## Ag2B2SSe3 [P1]
r²SCAN results
a-axis lattice constant: 5.714 Å
b: 5.992 Å
c-axis lattice parameter: 9.956 Å
density: 5.759 g/cm^3
average nearest-neighbor distance: 2.156 Å
mean interatomic distance between sulfur and its 2 nearest neighbouring atoms: 1.932 Å

## HfMoN2 [P-6m2], V substituting for Mo, 25% V
LDA results
DOS within ~0.4 eV of EF: 0.439 states/eV per atom

## Nb5B2As [Fmmm], neutral boron self-interstitial (B_i), 32-atom cell
PBEsol results
DOS within ~0.4 eV of EF: 0.359 states/eV per atom

## Pt2Au13 [P-1]
r2SCAN+SOC results
DOS within ~0.4 eV of EF: 0.317 states/eV per atom

## NiRu4Si5 [C2/m]
r²SCAN results
average volume per atom: 12.2 Å^3/atom

## CuCo2Hf3 [P4/mmm]
BLYP results
DOS within ~0.4 eV of EF: 0.936 states/eV per atom

## SnAl2Sr3Ge(100) surface [Imm2], 6.5 Å film
r2SCAN+D3(BJ)-ATM results
workfunction: 3.17 eV

## strontium titanate (SrTiO3) [P21/m]
HSE06 results
smallest interatomic separation: 1.744 Å

## BaSr3Pd [Pm-3m]
PET-OMat-S (machine-learned potential) results
compression modulus: 19 GPa

## Mg2CaSrLi2Si2N6 [C2]
r2SCAN-L results
remark: doubtful
electron effective mass: 1.04 m_e

## Ni6MgAsP3 [Amm2]
LDA results
theoretical band-gap energy: 0.00 eV

## Al3NiY3Ge2 [P31m], neutral yttrium-site vacancy (V_Y), 27-atom cell
r²SCAN results
DOS within ~0.4 eV of EF: 0.388 states/eV per atom

## Ni2Rh3Hf3B [P-62m], neutral antisite boron on the nickel sublattice (B_Ni), 27-atom cell, from the pure elements
HSE06 results
remark: doubtful: it includes the strain energy of another functional's geometry
defect formation enthalpy ΔHf: 0.84 eV

## Ir7Y4Ge6 [Im-3m], neutral iridium-site vacancy (V_Ir) (4-fold site), 34-atom cell
HSE06 results
DOS within ~0.4 eV of EF: 0.288 states/eV per atom

## Pt3HfSe8, freestanding sheet
PBEsol results
a-axis lattice constant: 3.706 Å
b: 12.40 Å
separation of the outermost nuclei along the surface normal: 3.183 Å

## PbSnFeLiO6 [R3]
SevenNet-0 (machine-learned potential) results
GH: 48.43 GPa
Hill-averaged Young's modulus: 123.8 GPa
C11: 181.3 GPa
C12: 78.86 GPa
C13: 54.05 GPa
C33: 122.9 GPa

## AlZn4Cu4 [I4/mmm], substitutional mercury on the zinc site (Hg_Zn), 1 in 12
SCAN+rVV10 results
DOS within ~0.4 eV of EF: 0.237 states/eV per atom

## AlPd14Nb [P4/mmm], neutral antisite niobium on the palladium sublattice (Nb_Pd) (site 5 of 5), 32-atom cell
r²SCAN results
average outward relaxation of the first-neighbor shell around the defect: -0.015 Å
max. displacement of host atoms: 0.209 Å

## B20 cobalt monosilicide, substitutional niobium on the cobalt site (Nb_Co), 1 in 16
LDA results
remark: doubtful: it includes the strain energy of another functional's geometry
ΔE_sub: 3.05 eV

## Cu2Ga2SeTe3 [C2], neutral Ga-on-Cu antisite, 32-atom cell, from the pure elements
HSE06 results
remark: doubtful: it includes the strain energy of another functional's geometry
defect formation enthalpy ΔHf: 2.24 eV

## Cu6AgNi [Pm], neutral interstitial boron atom (B_i), 32-atom cell, from the pure elements
PET-OMat-S (machine-learned potential) results
defect formation enthalpy ΔHf: 0.77 eV

## Ga2Ni2LaMg [P-3m1]
HSE06 results
DOS within ~0.4 eV of EF: 0.477 states/eV per atom

## BiCu6O8 [Fm-3m], neutral copper-site vacancy (V_Cu), 30-atom cell
HSE12s results
DOS within ~0.4 eV of EF: 0.418 states/eV per atom

## Cu2Ca2Sr [P4/mbm], substitutional potassium on the strontium site (K_Sr), 1 in 6
PBEsol results
ΔE_sub: 0.84 eV

## VTiSi4 [F222], (110) surface, 6.0 Å film
rMS-RPBEl results
DOS within ~0.2 eV of EF: 0.481 states/eV per atom
spin polarization near EF: 28.87 %
largest on-site spin moment: 1.470 μ_B

## In2GaP2As [Cm], neutral P-on-As antisite, 36-atom cell, from the pure elements
r²SCAN results
defect formation enthalpy ΔHf: -0.03 eV

## Hf3Si2 [P4/mbm]
HSE06 results
DOS within ~0.4 eV of EF: 0.509 states/eV per atom

## Zr [Fm-3m]
MS-PBEl results
DOS within ~0.4 eV of EF: 1.458 states/eV per atom

## TaSi2 [P3112], Sn substituting for Ta, 1 in 9
r²SCAN results
ΔE_sub: 5.69 eV

## L12 Pt3Sn [Pm-3m]
PET-OMAD-S (machine-learned potential) results
average volume per atom: 16.0 Å^3/atom
experiment: volume 16.00 Å³/atom (diffraction)

## Al5PtRh4(110) surface [P4/mmm], 8.3 Å film
BEEF-vdW results
DOS within ~0.2 eV of EF: 0.462 states/eV per atom

## Al2CuNiCo(11-20) surface [P3m1], 3.9 Å film
mBEEF results
theoretical band-gap energy: 0.00 eV